r2SCAN+U run on MnMoO4 (Cmcm) finished: density ρ = 4.22 g/cm³, signed distance to the hull of all other phases (positive above) = 21 meV atom⁻¹ [experimental value: MnMoO4 (monoclinic, C2/m): density = 4.05 g/cm³ (298 K)]
DFT-r2SCAN run on Cs3TlNi2Te4 (Cmcm) finished: density ρ = 5.77 g/cm³, signed distance to the hull of all other phases (positive above) = 48 meV atom⁻¹, cohesive energy E_c = 2.94 eV/atom
the study of doping limits (r2SCAN, against HSE06's band edges) run on beta-mercury tetraborate finished: lowest Fermi level attainable by p-type doping, referenced to the VBM = 1.34 eV, n-type Fermi-level pinning position below the conduction band edge = 0.43 eV
r2SCANh run on Ba₂₀AgW₆ReO₄₂ (R3̄, rhombohedral) finished: magnetic moment = 0.0 Bohr magnetons per atom
DFT-r2SCAN run on Ni3Rh (Pm-3m) finished: lowest energy among non-FM spin configurations, referenced to FM = 76 meV per magnetic atom
r2SCANh run on TaNbO₅ (Pnma, orthorhombic) finished: heat of formation = -2.9 eV/atom
r2SCAN+U+rVV10 run on Cu₁₅O₈ (R3̄m, rhombohedral) (remark: the magnetic order is undecided) finished: max. atomic moment = 0.08 μB, volume magnetization μ_0M = 0.03 T, unsigned degree of spin polarisation at E_F = 63 %
DFT-r2SCAN run on Gd3Si6N11 (P4bm), (110) surface finished: surface energy σ = 2.4 J m⁻²
r2SCAN0 run on Nd2O3 (Ia-3) finished: density ρ = 6.53 g/cm³ [experimental value: density = 6.63 g/cm³ (bixbyite)]
DFT-r2SCAN run on Y₂NbVO₈ (I4̄, tetragonal) finished: volume per atom = 12 Å^3/atom
r2SCAN+rVV10 run on B1 ytterbium telluride finished: volume per atom = 30 Å^3/atom [experimental value: volume = 32.25 Å³/atom (diffraction)]
DFT-PBEsol run on (112̄2) Zr₅As₃O surface (P6₃/mcm, hexagonal) finished: surface energy σ = 1.4 J m⁻²
r2SCAN, against HSE06's band edges run on InAlS3 (P61), Mg on Al's site finished: acceptor charge transition level referenced to the VBM = 0.92 eV, ionisation energy of the defect's deepest level with respect to the closer band edge = 0.92 eV
DFT-r2SCAN run on Cs₄Rb₁₀Si₄Te₃F₂₄ (R3̄m, rhombohedral) finished: calculated bandgap = 2.5 eV
DFT-r2SCAN run on (1 0 5) ReSiB surface (I4mm, tetragonal) finished: surface energy σ = 2.6 J m⁻²
r2SCAN+rVV10 run on sulvanite-type copper tantalum telluride finished: volume per atom = 26 Å^3/atom
DFT-HSE06 run on Na₃YI₂Br₄ (P2₁/c, monoclinic) finished: calculated bandgap = 4.4 eV
r2SCAN+rVV10 run on NaCr4Rh(CO)20(C2HNF2)3(CN)F2 (P1) finished: max. atomic moment = 1.38 μB, volume magnetization μ_0M = 0.04 T
DFT-r2SCAN run on SmCo₂P₂ (Pnma, orthorhombic) finished: density ρ = 7.29 g/cm³, signed distance to the hull of all other phases (positive above) = 41 meV atom⁻¹, electronic DOS g(E_F) = 0.57 per eV per atom
r2SCAN+rVV10 run on (0001) Pt₃Te₇ surface (P3̄, trigonal) finished: work function φ = 5.0 eV
DFT-HSE06 run on BaSrSiO4 (Pnma) finished: calculated bandgap = 5.0 eV
r2SCAN+rVV10 run on HfZrSe₂S₂ (P3m1, trigonal) finished: magnetic moment = 0.0 Bohr magnetons per atom
DFT-PBEsol run on Sc₃Ti₃N₅ (C2/m, monoclinic) finished: modulus of rigidity = 139 GPa, elastic modulus = 342 GPa
r2SCANh run on AgInSeS (I212121) finished: heat of formation = -0.6 eV/atom